Q: What does HSE06 give for Ac₃GaN₄ (#62)?
A: The calculated lowest direct bandgap is 2.60 eV.

Task: estimate the r2SCAN result for CaGeO3 perovskite (Pnma).
Answer: calculated lowest direct bandgap 2.96 eV

Task: estimate the HSE06 result for LiTi2N3 (C2/m).
Answer: calculated lowest direct bandgap 1.40 eV and density 4.35 g/cm^3

Q: What does HSE06 give for KCu2NbS4 (Ama2)?
A: The calculated lowest direct bandgap is 2.81 eV, the calculated Eg^SOC is 2.81 eV, the density is 3.28 g/cm^3 and the decomposition energy ΔEd (compound minus competing phases) is -1 meV/atom.

Task: estimate the HSE06 result for Al₃VO₆ (#146).
Answer: calculated lowest direct bandgap 3.42 eV

Q: What does HSE06 give for cobalt chromite spinel?
A: The calculated lowest direct bandgap is 3.91 eV, the density is 5.22 g/cm^3 and the decomposition energy ΔEd (compound minus competing phases) is -87 meV/atom.
Measurements on it find a band gap of 2.5 eV (single crystal, 10 K, optical conductivity onset from reflectivity) and a density of 5.2 g/cm³ (spinel, X-ray density).

Q: What does HSE06 give for HfGe2O6 (Pbcn)?
A: The calculated lowest direct bandgap is 4.89 eV.

Q: What does HSE06 give for ZnIn₂TiO₆ (#146)?
A: The calculated lowest direct bandgap is 4.24 eV and the calculated Eg^SOC is 4.16 eV.

Task: estimate the HSE06 result for RbBe₂ScAl₆V₂O₁₈ (#166).
Answer: calculated lowest direct bandgap 4.37 eV

Q: What does HSE06 give for NaLiSc₂Hf₄S₁₂ (#8)?
A: The calculated lowest direct bandgap is 2.73 eV and the calculated Eg^SOC is 2.18 eV.

Q: What does HSE06 give for TlScSiSeS₃ (#4)?
A: The calculated lowest direct bandgap is 2.96 eV and the calculated Eg^SOC is 2.81 eV.

Q: What does HSE06 give for NaMg₂GaTe₄ (#31)?
A: The calculated lowest direct bandgap is 2.85 eV and the calculated Eg^SOC is 2.52 eV.

Task: estimate the HSE06 result for Na₃VSe₄ (#122).
Answer: calculated lowest direct bandgap 1.86 eV

Task: estimate the HSE06 result for KCuHfTeSe₂ (#12).
Answer: calculated lowest direct bandgap 0.49 eV and calculated Eg^SOC 0.40 eV

Task: estimate the HSE06 result for Cs2Mg3HfSe6 (P21/c).
Answer: calculated lowest direct bandgap 2.75 eV and calculated Eg^SOC 2.54 eV

Task: estimate the HSE06 result for CuPSe (#60).
Answer: calculated lowest direct bandgap 1.62 eV and calculated Eg^SOC 1.42 eV

Task: estimate the HSE06 result for Ag2S (Cmcm).
Answer: calculated lowest direct bandgap 2.11 eV
Experiment gives Ag2S (P21/c) a band gap of 0.92 eV.

Q: What does HSE06 give for NaNbS₆ (#9)?
A: The calculated lowest direct bandgap is 2.58 eV and the calculated Eg^SOC is 2.47 eV.

Task: estimate the HSE06 result for SrSiN2 (P21/c).
Answer: calculated lowest direct bandgap 4.19 eV
When SrSiN2 (P21/c) is measured, the optical gap is 4.2 eV (roughly, at an unstated temperature).

Q: What does HSE06 give for GeNCl (#160)?
A: The calculated lowest direct bandgap is 2.04 eV.

Q: What does HSE06 give for Bi2B3Br3 (P1)?
A: The calculated lowest direct bandgap is 2.11 eV.

Task: estimate the HSE06 result for LiCu₂TaO₄ (#15).
Answer: calculated lowest direct bandgap 3.55 eV, calculated Eg^SOC 3.43 eV, density 6.59 g/cm^3 and decomposition energy ΔEd (compound minus competing phases) 31 meV/atom

Task: estimate the HSE06 result for Y₄C₃ (#220).
Answer: calculated lowest direct bandgap 1.08 eV and calculated Eg^SOC 1.07 eV

Q: What does HSE06 give for LiTeO₃ (#146)?
A: The calculated lowest direct bandgap is 3.15 eV and the calculated Eg^SOC is 2.45 eV.